First-principles data

According to PBEsol+DMFT, In2Fe3Ti (P4/mmm, No. 123) has a largest local d moment surviving at long times in the paramagnet of 1.815 μ_B, a maximum instantaneous local moment of a d shell of 2.294 μ_B and an effective mass enhancement of 2.728.
According to DFT-LDA, rock-salt InAs (under 3 GPa pressure) has a volume of 21.1 Å³ per atom. As measured, InAs (F-43m) at ambient pressure has a volume of 27.79 Å³/atom (diffraction).
At the DFT (PBEsol) level, ilmenite-type CuVO3 (R-3) (+1.5% uniaxial strain along [0001]) shows an energy difference ΔE with respect to the unstrained lattice of 0.839 meV atom⁻¹ and a uniaxial stress (+ tensile, − compressive) of 2.341 GPa.
According to PET-OMAD-S (machine-learned potential), Na2Li2MgZnTe4 (Cm) (+2.4% uniaxial strain along [010]) has an energy difference ΔE with respect to the unstrained lattice of 1.798 meV atom⁻¹ and a uniaxial stress (+ tensile, − compressive) of 0.910 GPa.
According to HSE06+BSE, ordered Sr0.5Ca0.5Mg2O3 (C2/m, No. 12) ((001) in-plane biaxial strain of +1.5%, no out-of-plane cell relaxation) has a refractive index n at 589 nm with electron-hole interaction of 1.940.
According to PBEsol+SOC, Co7Fe2 (P-31m, No. 162) has a density of states within about 0.2 eV of the Fermi energy of 1.057 states/eV per atom, a largest on-site spin moment of 2.427 μ_B and a maximum absolute local orbital moment of 0.076 μ_B.
According to HSE06 hybrid DFT, GaCoRuTa (F-43m, No. 216) (+2% isotropic strain within the (111) plane) has a density of states within about 0.2 eV of the Fermi energy of 0.249 states/eV per atom, a spin polarization ratio near the Fermi energy of 98.74 % and a largest on-site spin moment of 1.528 μ_B.
At the SevenNet-l3i5 (machine-learned potential) level, Ti6CSe2 (C2/m, No. 12) (-2.4% isotropic strain within the (001) plane) shows an energy difference ΔE with respect to the unstrained lattice of 9.563 meV atom⁻¹ and a direction-averaged in-plane stress σ_ip (positive for tension) of -4.221 GPa.
At the rVV10 level, CSe2 (Pa-3, No. 205) (under 6 GPa pressure) shows a m_h* (harmonic average over directions) of 0.595 mₑ.
At the DFT (PBEsol) level, CdAgCsS2 (I-4m2, No. 119) shows an elastic stiffness constant C13 of 18.46 GPa, an elastic stiffness constant C33 of 43.03 GPa, an elastic stiffness constant C44 of 13.40 GPa, a median optical transition energy E_med of 5.371 eV, a Voigt-Reuss-Hill Poisson ratio ν_VRH of 0.287 and a polycrystalline longitudinal sound velocity of 3.099 km s⁻¹.
According to DFT (PBEsol), Mg2SiSe4 (Fd-3m, No. 227) (remark: without LO-TO splitting) has an ω_max(Γ) of 387 cm⁻¹.
According to r²SCAN+D3(BJ), C18H10F2N2 (P21/c, No. 14) (remark: doubtful) has an electron band mass of 2.73 mₑ.